HSE06@PBE predicts that alpha-LiAlO$_{2}$ [R$\bar{3}$m, no. 166] (+0.75% equibiaxial strain in (0001)) has a calculated E$_{g}$ (direct) of 8.243 eV. HSE06@PBE predicts that TlPbI$_{3}$ [Cmcm, no. 63] has a calculated E$_{g}$ (direct) of 2.782 eV. Measurements on it find a band gap of 2.3 eV. revPBE+D3(BJ) gives ordered Cs$_{0.5}$Rb$_{0.5}$GeCl$_{3}$ [Pm, no. 6] (-0.8% uniaxial strain parallel to [100]) a calculated E$_{g}$ (direct) of 3.762 eV. PBE+D3(BJ) gives Ga$_{2}$AlB$_{3}$N$_{6}$ [Amm2, no. 38] a calculated E$_{g}$ (direct) of 2.184 eV. PBEsol gives argutite (GeO$_{2}$) (+1.2% equibiaxial strain in (001)) a calculated E$_{g}$ (direct) of 1.459 eV. As measured, unstrained GeO2 (rutile, P42/mnm) has a band gap of 4.68 eV (10 K, optical absorption). PBE gives ordered InP$_{0.8}$As$_{0.2}$ [Imm2, no. 44] (+1.5% uniaxial strain parallel to [010]) (remark: doubtful: the gap is so narrow that the bands may be crossed or inverted) a calculated E$_{g}$ (direct) of 0.132 eV. PBE gives PbZrO$_{3}$ [Pm$\bar{3}$m, no. 221] (at the lattice parameters of PbTiO$_{3}$) a calculated E$_{g}$ (direct) of 2.461 eV. HSE06@PBE gives an ultrathin sheet of WSeS (uniaxial strain of +1.5% parallel to the shortest primitive vector) a calculated E$_{g}$ (direct) of 2.086 eV. r2SCAN gives SnSi5C6 [P3m1] (+1.6% uniaxial strain along [0001]) a calculated E$_{g}$ (direct) of 2.520 eV. GLLB-SC predicts that an ultrathin sheet of SnZnTe$_{2}$ has a calculated E$_{g}$ (direct) of 2.028 eV. HSE03 gives an ultrathin sheet of SnPtS$_{2}$Se$_{2}$ a calculated E$_{g}$ (direct) of 2.137 eV. r2SCAN predicts that InSb [F-43m] (on the lattice of GaSb) has a calculated E$_{g}$ (direct) of 1.285 eV. In experiments on unstrained InSb (sphalerite, F-43m), the band gap is 0.18 eV (at Γ).